First-principles data

Formula; Space group; Case; expt.; Method; Cell volume per atom [Å3/atom]
rhombohedral lithium iron nickel oxide Li3Fe3NiO8; R-3m; -; -; PET-OMat-S (machine-learned potential); 9.7
cubic MnRhCuSn intermetallic; F-43m; at 15 GPa; -; PBEsol; 13.5
Ba4PdO6; R-3c; +2.4% biaxial strain in the (10-10) plane; -; MACE-MPA-0 (machine-learned potential); 18.7
monoclinic cadmium zinc tungsten oxide CdZnW2O8; P2; +1.5% uniaxial strain along [010]; -; LDA; 11.5
rhombohedral ordered Sn0.25Ge0.75; R3m; -0.5% uniaxial strain along [11-20]; -; MACE-MPA-0 (machine-learned potential); 26.1
Pb2SSe; R-3m; -; -; LDA; 25.8
monoclinic NbW2Mo intermetallic; P2/m; -1% biaxial strain in the (001) plane; -; PBEsol; 15.8
SiSn; Pmma; -3% uniaxial strain along [010]; -; GFN1-xTB (tight binding); 26.7
calcite-type indium orthoborate; -; -; volume 10.36 Å³/atom (296 K, diffraction); PET-MAD-S 1.6 (machine-learned potential); 10.5
monoclinic ScRh6C2S2; Pm; +2% biaxial strain in the (100) plane; -; PET-OMat-S (machine-learned potential); 14.0
rhombohedral Mo2As2O; R-3m; -; -; PBEsol; 19.6
orthorhombic Ga2Al2SbAs3; Amm2; -; -; PET-OMat-S (machine-learned potential); 25.3